Simulation summary

PBEsol predicts that TaRuRhCo (Pmmm, no. 47) (-1.5% uniaxial strain along [010]) has a volume of 13.4 Å³/atom.
PBE gives NaLaZr2O6 (Amm2, no. 38) (remark: doubtful: the cell isn't fully relaxed) a volume of 14.3 Å³/atom.
r2SCAN gives SrCo2Cr2O8 (R-3, no. 148) a largest spin moment on one atom of 3.030 μB.
HSE06@PBE predicts that Cd2Zn2S3Se (P3m1, no. 156) (on the lattice of Mg2Zn2S3Se) has a computed smallest direct gap of 2.248 eV.
PBE predicts that W2Ag (P-3m1, no. 164) has a density of states within about 0.2 eV of the Fermi level of 0.744 states/eV per atom, a mean Fermi velocity of 4.292 10⁵ m/s, a Drude plasma energy (mean over directions) of 5.566 eV, a Drude plasma energy (in the basal plane) of 5.378 eV, a Drude plasma energy (along c) of 5.923 eV and a resistivity times mean free path, ρλ (mean over directions) of 8.919 10⁻¹⁶ Ω m².
PBE gives Co3Ag (Pmmm) (+3% biaxial strain in the (001) plane) a density of states within about 0.2 eV of the Fermi level of 1.044 states/eV per atom, a mean Fermi velocity of 2.950 10⁵ m/s, a spin polarisation near the Fermi level of -70.91 % and a largest spin moment on one atom of 1.751 μB.
PBE gives HgZn5Se2Te4 (P3m1) a hole mass (harmonic mean over directions) of 0.169 m_e.
PET-OMat-S (machine-learned potential) gives TaNbMo2Al12 (Pmmm, no. 47) an energy of formation of -0.33 eV/atom.
PBE predicts that Sr2ZrHfO6 (Amm2, no. 38) (at 4 GPa) has a longest distance from O to its first shell of neighbours of 2.092 Å and a change in volume of -2.526 %.
AM05 gives Fe13Ni3 (P4/mmm) (remark: doubtful: it includes the strain energy of another functional's geometry) an energy of formation of 0.04 eV/atom.
WC gives Ga3LuO6 (R3, no. 146) a computed band gap of 2.59 eV.
PBE predicts that PtNi3GeSi3 (Pm, no. 6) (+1.6% biaxial strain in the (001) plane) has a density of states within about 0.2 eV of the Fermi level of 0.303 states/eV per atom, an energy relative to the unstrained cell of 4.879 meV/atom and a mean in-plane stress, positive in tension of 3.703 GPa.
PBEsol predicts that ZrGeSiN4 (Cm) has a mean distance from the Zr site to its 6 nearest neighbours of 2.162 Å.
PBEsol gives YSc2AlN4 (Pm, no. 6) a mean electron mass of 0.70 m_e.
PBEsol predicts that Ga2Al2Sb3As (Fmm2, no. 42) (remark: doubtful: the gap is so narrow that the bands may be inverted) has a mean electron mass of 0.11 m_e.
PBEsol predicts that ScVSiGe (Pmc2_1, no. 26) (-2.4% biaxial strain in the (100) plane) (remark: doubtful) has a density of states within about 0.2 eV of the Fermi level of 0.362 states/eV per atom.
PBE predicts that BiCuSeO (P4/nmm, no. 129) has a lowest optical phonon at the zone centre (negative if imaginary) of 41.43 cm⁻¹.
r2SCAN predicts that InAgTe2 (P-421m) has a volume of 29.1 Å³/atom. Experiment gives InAgTe2 (I-42d) a volume of 33.02 Å³/atom (diffraction).
PET-OMat-S (machine-learned potential) predicts that TiNb2MoN4 (P2/m, no. 10) has a bulk modulus of 292 GPa.
HSE06 gives an atomically thin sheet of NiCl2 (nickel(II) chloride) (-1.2% biaxial strain in its plane) an ionization energy of 7.81 eV.
LDA predicts that CsCl-type ruthenium aluminide has a density of 8.214 g/cm³, a mean distance to the nearest neighbour of 2.562 Å, a lattice constant a of 2.958 Å and a mean distance from the Ru site to its 8 nearest neighbours of 2.562 Å. As measured, it has a density of 7.87 g/cm³ (CsCl type (B2), theoretical density) and a = 2.992 Å (quoted from Fleischer et al.).
PET-MAD-S 1.6 (machine-learned potential) gives Ga3Al3N5P (P3m1, no. 156) (remark: without LO-TO splitting) a top optical phonon of 773 cm-1.
HSE03 gives NaBiS2 (sodium bismuth sulfide) (R-3m, no. 166) a computed band gap of 1.98 eV. Measurements on NaBiS2 (alloy, Fm-3m) find a band gap of 1.4 eV (nanostructure, optical absorption).
r2SCAN gives gamma-MoC (P-6m2) (at 10 GPa) a volume of 10.1 Å³/atom.